DFT results

crystal & space group & system & method & remark & result & measured \\
\hline
CdZnO₂ & #156 & - & DFT (r2SCAN) & - & calculated energy band gap 0.44 eV & - \\
L10 FeNi & #123 & -1% (001) biaxial strain & EAM (force field) & without LO-TO splitting & highest phonon wavenumber at q = 0 (without LO–TO splitting) 504 cm-1 & - \\
NiSi & Pmmn & +1.2% biaxial strain in the (010) plane & SevenNet-0 (machine-learned potential) & doubtful: it relaxed to a cell whose proportions differ from the given one's by over 8% & cell volume per atom 11.7 Å³/atom & unstrained NiSi (Pnma): volume = 12.10 Å³/atom (diffraction) \\
HfVH₃ & #63 & - & MACE-MPA-0 (machine-learned potential) & without LO-TO splitting & highest phonon wavenumber at q = 0 (without LO–TO splitting) 1589 cm-1 & - \\